First-principles data

Formula & Symmetry & Case & Method & Remark & Result & experiment \\
\hline
full-Heusler AlCo₂Fe & - & W atom occupying an Al lattice site, substituted fraction x = 1/8 & r2SCAN+rVV10 & - & substitution energy 1.49 eV & - \\
Ag₄GeSe₂SiTe₄ & No. 8 & - & DFT-r2SCAN & - & volume 28.9 Å³ per atom & - \\
cadmium zinc oxide CdZnO₂ & No. 33 & (010) facet, 6.9 Å thin film & DFT-r2SCAN & - & surface energy 1.02 J/m² & - \\
Mg₄O₁₆TeW₃ & No. 5 & - & PET-OMat-S+D3(BJ) (machine-learned potential) & - & volume 11.2 Å³ per atom & - \\
strontium tin fluoride SrSnF₆ & No. 225 & - & DFT-r2SCAN & - & lattice constant a 8.756 Å & a = 8.594 Å (ordered ReO3 type, cubic, form listed for 953 K and below) \\
cadmium lead tantalum oxide Cd₃PbTa₄O₁₄ & No. 166 & - & vdW-DF2 & doubtful: it includes the strain energy of another functional's geometry & energy of mixing from Pb2Ta2O7 and Cd2Ta2O7 in the Fd-3m structure -19.65 meV/atom & - \\
potassium platinum bromide K₂PtBr₄ & No. 123 & - & DFT-HSE06 & - & lattice constant a 7.475 Å; lattice constant c 4.424 Å & a = 7.35, c = 4.326 Å (cell quoted from ICSD 6063) \\
Pb₇S₂Te₅ & No. 2 & Al atom occupying a Pb lattice site (next to 6 Te), substituted fraction x = 1/14 & DFT-r2SCAN & - & substitution energy 0.92 eV & - \\
calcium palladium arsenide CaPdAs₂ & No. 11 & Ga atom occupying an As lattice site (4-fold site), substituted fraction x = 1/16 & DFT-r2SCAN & - & density of states within about 0.4 eV of the Fermi level 0.337 states/eV per atom & - \\
bismuth iron aluminum oxide Bi₂FeAlO₆ & No. 148 & neutral missing Bi atom, 40 atoms/cell & DFT-r2SCAN & not the ground state & calculated widest gap near the Fermi level 0.814 eV; calculated gap between filled and empty levels 0.000 eV & - \\
calcium manganese phosphide Ca₅MnP₄ & No. 8 & neutral missing Ca atom (site 5 of 5), 30-atom supercell, referenced to the pure elements & DFT (LDA) & not the ground state; doubtful: it includes the strain energy of another functional's geometry & formation energy 3.31 eV & - \\
intermetallic Pt₂Cu₃ & No. 84 & - & HISS & - & calculated band gap 0.00 eV & - \\